First-principles data

Q: What does PBEsol give for Ge31P in I-43m, No. 217?
A: The a-axis length is 11.38 Å.

Task: estimate the PBEsol result for SnGe2O6 in C2, No. 5.
Answer: mass density 4.524 g/cm^3, mean NN distance 1.775 Å, a-axis length 9.105 Å, unit-cell parameter b 4.941 Å, lattice parameter c 5.873 Å and β (conventional cell) 90.15 deg

Task: estimate the PBEsol result for Ni_Co (next to 6 Co, 1 Ge and 6 Si) in ordered CoGe0.25Si0.75 in R3, No. 146 (on 1 of 16 sublattice sites).
Answer: substitution energy 0.1 eV

Q: What does SevenNet-0 (machine-learned potential) give for BiTaTe4 in Pmn21 (remark: doubtful: it relaxed to a cell whose proportions differ from the given one's by over 8%; without LO-TO splitting)?
A: The maximum zone-center phonon frequency (no LO-TO splitting) is 131 1/cm.

Task: estimate the GLLB-SC result for a sheet of 1T-HfS2 in P-3m1 (5 layers).
Answer: mh* (harmonic average over directions) 3.791 m_e

Task: estimate the LAK result for Ni substituting for Pt in Pt in Fm-3m (6.25% Ni).
Answer: near-Fermi-level density of states (DOS, window half-width ≈ 0.4 eV) 1.520 states/eV per atom

When BaSe (cubic, Fm-3m) is measured, the electron affinity is 0.95 eV (298 K).
Q: What does PBEsol give for the (001) face of NaCl-type barium selenide (film 9.8 angstroms in thickness)?
A: The E_vac − E_CBM is 2.5 eV.

In experiments on undoped Si3N4 (amorphous), the band gap is 5.0 eV (stoichiometric).
Task: estimate the HSE06 result for Sb_Si in beta-silicon nitride in P63/m, No. 176 (on 1 of 18 sublattice sites).
Answer: computed largest energy gap near the Fermi level 2.182 eV, computed ε(lowest unoccupied) − ε(highest occupied) 1.320 eV, total spin moment per cell 1 μ_B and largest single-site spin moment (m_max) 0.163 μ_B

Task: estimate the PBE result for BST50 in Fm-3m, No. 225 (remark: doubtful: it includes the strain energy of another functional's geometry).
Answer: ΔHf -3.3 eV per atom

In experiments on Al2O3 (R-3c), the band gap is 8.8 eV.
Task: estimate the HSE06 result for Al2O3 in Pbcn.
Answer: computed E_gap 7.3 eV

Task: estimate the r2SCAN result for Hg2Cd4SeSTe4 in C2, No. 5.
Answer: mass density 6.255 g/cm^3, mean NN distance 2.719 Å, a-axis length 6.412 Å, unit-cell parameter b 19.01 Å, lattice parameter c 6.412 Å and β (conventional cell) 90.01 deg

Task: estimate the PBEsol result for Fe_Ti in TiZr2N3 in P-3m1, No. 164 (on 1 of 4 sublattice sites).
Answer: near-Fermi-level density of states (DOS, window half-width ≈ 0.4 eV) 0.358 states/eV per atom, spin polarisation near the Fermi level -6.97 %, total spin moment per cell 3.431 μ_B and largest single-site spin moment (m_max) 3.089 μ_B

Task: estimate the r2SCAN result for N_O (site 2 of 4) in ordered Hf0.5Zr0.5O2 in Pc, No. 7 (12.5% N doping) (remark: doubtful).
Answer: largest single-site spin moment (m_max) 0.519 μ_B

Q: What does revPBE give for a sheet of gallium selenide?
A: The computed E_gap is 1.9 eV.

Q: What does PBE give for Zn2Hg2Cd3Te7 in R3m, No. 160?
A: The ΔHf is -0.4 eV per atom.

Q: What does r2SCAN give for the (11-20) face of AlGa2P2As in P3m1, No. 156 (film 3.9 angstroms in thickness)?
A: The E_vac − E_CBM is 3.7 eV.

Q: What does PET-MAD-S 1.6 (machine-learned potential) give for K_Sr in Cu4SrAs2 in R-3m, No. 166 (on 1 of 4 sublattice sites)?
A: The substitution energy is 1.4 eV.

Task: estimate the PBEsol result for ordered Ga0.2Al0.8As in Imm2, No. 44.
Answer: average volume per atom 23 A^3/atom

In experiments on ZnGeP2 (I-42d), the volume is 20.05 Å³/atom (diffraction).
Q: What does PBE give for chalcopyrite zinc germanium phosphide in I-42d, No. 122?
A: The average volume per atom is 21 A^3/atom.

Task: estimate the optB88-vdW result for ordered Ga0.5Al0.5Bi in P3m1, No. 156 (remark: without LO-TO splitting).
Answer: maximum zone-center phonon frequency (no LO-TO splitting) 272 1/cm

Task: estimate the rev-vdW-DF2 result for the (001) face of MnP-type platinum silicide (film 8.9 angstroms in thickness) (remark: doubtful: it includes the strain energy of another functional's geometry).
Answer: E_surf 1.8 J m⁻²

Q: What does rev-vdW-DF2 give for a sheet of boron nitride in P-6m2, No. 187 (1 monolayer) (remark: doubtful)?
A: The effective mass of electrons is 0.96 m_e.

Task: estimate the PBE result for Ni substituting for Co in ScCoSn in Fmmm (25% Ni).
Answer: near-Fermi-level density of states (DOS, window half-width ≈ 0.4 eV) 0.958 states/eV per atom, spin polarisation near the Fermi level 9.86 %, total spin moment per cell 0.760 μ_B and largest single-site spin moment (m_max) 0.131 μ_B

Task: estimate the PBE result for Cd substituting for In (site 3 of 3) in In3Ga2Sb5 in R3m (11.1% Cd) (remark: doubtful).
Answer: near-Fermi-level density of states (DOS, window half-width ≈ 0.4 eV) 0.133 states/eV per atom